{"formula": "GaS2", "sg": "P-1", "case": "sheet, 1 layer", "xc": "HSE06+D3", "E_vac − E_VBM [eV]": 5.68}
{"formula": "triclinic potassium dimolybdate", "sg": "P-1", "case": "F on the O site (FO) (site 3 of 7), substituted fraction x = 1/28", "xc": "DFT-r2SCAN", "total magnetization of the cell [μ_B]": 1, "maximum spin magnetic moment on a single atom [μ_B]": 0.495}
{"formula": "tetragonal HfNbSn(100)", "sg": "I4/mmm", "case": "slab thickness = 8.0 Å", "xc": "r2SCAN+SOC", "workfunction [eV]": 4.35}
{"formula": "tetragonal AgAl8(110)", "sg": "I4/mmm", "case": "slab thickness = 12.1 Å", "xc": "TM", "workfunction [eV]": 4.44}
{"formula": "Li2ZrO3", "sg": "Cmmm", "case": "(100) surface, 4.2 Å film", "observed": "bulk Li2ZrO3 (C2/c): smallest direct gap 5.5 eV (powder, UV-vis diffuse reflectance)", "xc": "DFT-HSE06", "calculated electronic band gap [eV]": 5.64}
{"formula": "trigonal YPdAs", "sg": "P31m", "case": "neutral As-site vacancy (VAs) (next to 3 Pd and 6 Y), 27 atoms per supercell", "xc": "DFT-r2SCAN", "remark": "doubtful: the moment doesn't fit the electron count, so bands are partly filled on this k-mesh", "total magnetization of the cell [μ_B]": 0.549, "maximum spin magnetic moment on a single atom [μ_B]": 0.034}
{"formula": "monoclinic Zr3MoRu2Si3", "sg": "Cm", "case": "neutral Zr-site vacancy (VZr) (site 1 of 2), 27-atom host supercell, chemical potentials taken from the elemental phases", "xc": "DFT-PBEsol", "defect formation energy [eV]": 4.98}
{"formula": "tetragonal CaAu2Si2(100)", "sg": "I4/mmm", "case": "slab thickness = 8.6 Å", "xc": "DFT-HSE06", "density of states N(E) averaged over approximately EF ± 0.2 eV [states/eV per atom]": 0.267}
{"formula": "Rh6CoPt2", "case": "slab model of the (100) surface, approximately 11 Å thick, indexed in the ordered unit cell, with Ir on the outermost Rh sites", "xc": "HISS", "remark": "doubtful", "workfunction [eV]": 4.79}
{"formula": "TiAgAl3", "sg": "R3m", "case": "neutral Al-on-Ti antisite, 35-atom cell", "xc": "DFT-r2SCAN", "density of states N(E) averaged over approximately EF ± 0.4 eV [states/eV per atom]": 0.454}
{"formula": "tetragonal Ca2YCu2", "sg": "P4/mbm", "case": "neutral Y-site vacancy (VY), 30-atom host supercell, chemical potentials taken from the elemental phases", "xc": "DFT-HSE06", "remark": "doubtful: it includes the strain energy of another functional's geometry", "defect formation energy [eV]": 0.83}
{"formula": "tetragonal Ir5Sn7", "sg": "I4mm", "xc": "mBEEF", "density of states N(E) averaged over approximately EF ± 0.4 eV [states/eV per atom]": 0.370}
{"formula": "tetrataenite (FeNi)", "observed": "Fe0.5Ni0.5 (alloy, Fm-3m): ordered moment 2.54 μB (single crystal, for Fe, 300 K, disordered, neutron scattering)", "xc": "DFT-r2SCAN", "density of states N(E) averaged over approximately EF ± 0.2 eV [states/eV per atom]": 0.572, "mean magnitude of the group velocity on the Fermi surface [10⁵ m/s]": 5.239, "spin polarization near the Fermi level [%]": -50.93, "maximum spin magnetic moment on a single atom [μ_B]": 2.841}
{"formula": "La6As2SbBi2P", "sg": "C2/m", "xc": "DFT-PBEsol", "calculated electronic band gap [eV]": 0.00}
{"formula": "monoclinic Co5Pt2(001)", "sg": "C2/m", "case": "slab thickness = 11.4 Å", "xc": "HSEsol", "remark": "doubtful: it includes the strain energy of another functional's geometry", "surface energy [J/m^2]": 1.84}
{"formula": "monoclinic Sn5Ge2Si5", "sg": "Pm", "case": "Pb on the Sn site (PbSn) (next to 1 Ge and 3 Sn), substituted fraction x = 1/10", "xc": "r2SCAN+SOC", "remark": "doubtful: it includes the strain energy of another functional's geometry", "substitution energy E_sub [eV]": 0.49}
{"formula": "Se", "sg": "C2221", "observed": "Se (P3121): band gap 1.8 eV (298 K)", "xc": "DFT (LDA)", "calculated electronic band gap [eV]": 0.62}
{"formula": "tetragonal FeCo2Pt5Ni2(110)", "sg": "P4/mmm", "case": "slab thickness = 7.6 Å", "xc": "BEEF-vdW", "workfunction [eV]": 5.32}
{"formula": "rhombohedral NaAl2TaO6", "sg": "R-3", "xc": "DFT-PBEsol", "a-axis lattice constant [Å]": 5.150, "unit cell dimension c [Å]": 14.36, "crystal density [g/cm3]": 5.345, "mean distance to the closest neighbouring atom [Å]": 1.889, "average distance from Al to its 3 nearest neighbors [Å]": 1.826}
{"formula": "tetragonal Ti4RhAg(110)", "sg": "P4/mmm", "case": "slab thickness = 6.4 Å", "xc": "DFT-PBEsol", "calculated electronic band gap [eV]": 0.00}
{"formula": "tetragonal LaZnPO(101)", "sg": "P4/nmm", "case": "slab thickness = 7.3 Å", "observed": "bulk LaZnPO (P4/nmm): band gap 1.5 eV (approximate)", "xc": "HSEsol+SOC", "calculated minimum direct energy gap [eV]": 1.940}
{"formula": "monoclinic Cs3RbLi2Sb2", "sg": "Pm", "xc": "vdW-DF-C09", "remark": "doubtful: it includes the strain energy of another functional's geometry", "E_mix (ref. Cs2LiSb and Rb2LiSb, both Cmcm) [meV/atom]": 2.485}
{"formula": "orthorhombic Al4NP2Sb", "sg": "Pmm2", "xc": "DFT-HSE06", "density of states N(E) averaged over approximately EF ± 0.4 eV [states/eV per atom]": 0.062}
{"formula": "monoclinic ordered HfTe1.5Se2.5", "sg": "Pm", "xc": "optB88-vdW", "calculated electronic band gap [eV]": 0.00}